DFT results

At the PBE0 level, ordered CuAl₀.₅Ga₀.₅S₂ (space group I-4) ((001)-plane biaxial strain: -1%) shows a calculated smallest valence-to-conduction band gap at the same k-point of 3.143 eV. According to PBE, Ge₂ZrSiO₆ (space group Pmm2) has a calculated smallest valence-to-conduction band gap at the same k-point of 2.338 eV. At the PBEsol level, an atomically thin sheet of WSeTe (ε_biax = -2% in plane) shows a calculated smallest valence-to-conduction band gap at the same k-point of 1.781 eV. At the GW (G0W0@PBE) level, monoclinic sodium azide (at 3 gigapascals) shows a calculated smallest valence-to-conduction band gap at the same k-point of 8.221 eV. At the PBEsol level, tetragonal PbTiO3 (space group P4mm) (+0.75% uniaxial strain along [110]) shows a calculated smallest valence-to-conduction band gap at the same k-point of 2.745 eV. At the GFN1-xTB (tight binding) level, an atomically thin sheet of platinum(IV) selenide shows a calculated smallest valence-to-conduction band gap at the same k-point of 1.252 eV. According to PBE0, ordered Hg₀.₅Zn₀.₅Te (space group P3m1) (uniaxially strained by +1.5% along [0001], zero transverse strain) has a calculated smallest valence-to-conduction band gap at the same k-point of 1.369 eV. At the revPBE level, InGaAlP₃ (space group Imm2) ((001)-plane biaxial strain: +2%) shows a calculated smallest valence-to-conduction band gap at the same k-point of 1.239 eV. At the PBE level, zincblende Si₀.₅Ge₀.₅ shows a calculated smallest valence-to-conduction band gap at the same k-point of 1.302 eV. When unstrained WS2 (P63/mmc) is measured, the smallest direct gap is 1.97 eV (spectroscopic ellipsometry). According to PBE, tungsten(IV) sulfide (space group P6₃/mmc) ((0001)-plane biaxial strain: +3.6%) has a calculated smallest valence-to-conduction band gap at the same k-point of 1.426 eV. At the PBEsol level, PbSnHfTiO₆ (space group F-43m) (at 3 gigapascals) shows a calculated smallest valence-to-conduction band gap at the same k-point of 1.995 eV. As measured, PbSnO3 (Fd-3m) has a band gap of 2.8 eV (powder, UV-vis diffuse reflectance). At the GW (G0W0@PBE) level, cubic perovskite lead metastannate shows a calculated smallest valence-to-conduction band gap at the same k-point of 3.233 eV.